MoNiAs2 (space group P21/m) | GGA-PBE | magnetic moment per atom 0.00 Bohr magnetons per atom
wurtzite-stannite CFTS | r²SCAN | atomic volume 19.8 A^3/atom; vs measured: Cu2FeSnS4 (P-42m): volume 19.84 Å³/atom (diffraction)